Computed values

Ga7Cs in R-3m, #166, +1% uniaxial strain along [0001] | DFT-r2SCAN | average volume per atom: 23 Å3/atom; vs measured: unstrained Ga7Cs (R-3m): volume = 22.97 Å³/atom (diffraction)
ordered Sc0.5Al0.5N in P-6m2, #187, on the lattice of InAlN2 | DFT-PBEsol | ⟨dNN⟩: 2.053 Å | ⟨d⟩ from the Sc site to its 5 NNs: 2.151 Å